{"compound": "HfMoN", "space_group": "#129", "method": "r2SCAN+SOC", "N(E) within ~0.4 eV of EF [states/eV per atom]": 0.383}
{"compound": "(1 0 0) Mg2LaInSi surface", "space_group": "#107", "system": "4.4-Å-thick slab", "method": "r²SCAN", "N(E) within ~0.2 eV of EF [states/eV per atom]": 0.488}
{"compound": "Zr2Rh3Ni3", "space_group": "#47", "method": "BEEF-vdW", "net spin moment [Bohr magnetons per atom]": 0.15}
{"compound": "B2 RuAl", "space_group": "#221", "method": "MS-B86bl", "N(E) within ~0.4 eV of EF [states/eV per atom]": 0.752}
{"compound": "cubic Li2S", "method": "PBEsol", "volume [Å³/atom]": 15.1, "experiment": "volume 15.62 Å³/atom (diffraction)"}
{"compound": "(11-20) Mo3MnGa2C2 surface", "space_group": "#156", "system": "6.0-Å-thick slab", "method": "HSE06", "remark": "doubtful: it includes the strain energy of another functional's geometry", "E_surf [J m-2]": 2.15}
{"compound": "Ca2PdPtIn", "space_group": "#5", "method": "PBEsol", "ΔHf [eV/atom]": -0.79}
{"compound": "Ge2OF4", "space_group": "#9", "system": "neutral interstitial hydrogen, supercell of 28 atoms", "method": "r2SCAN+rVV10", "calculated largest gap near EF [eV]": 1.594, "calculated ε(lowest unoccupied) − ε(highest occupied) [eV]": 1.520}
{"compound": "VIn15", "space_group": "#42", "system": "intermediate pair", "method": "PBEsol", "N(E) within ~0.4 eV of EF [states/eV per atom]": 0.527, "spin polarisation near the Fermi level [%]": 11.04, "total magnetization of the cell [μ_B]": 5.383, "max. atomic spin moment ms [μ_B]": 2.521}
{"compound": "CdZn2HgSTe3", "space_group": "#38", "method": "HSE06", "calculated VBM–CBM gap [eV]": 0.95}
{"compound": "Pb5SnSe6", "space_group": "#38", "system": "2D sheet, 2-layer-thick film", "method": "BEEF-vdW", "remark": "doubtful", "E_vac − E_VBM [eV]": 4.34}
{"compound": "(0 0 1) LuInO3 surface", "space_group": "#62", "system": "10.8-Å-thick slab", "method": "vdW-DF2", "E_vac − E_VBM [eV]": 6.32}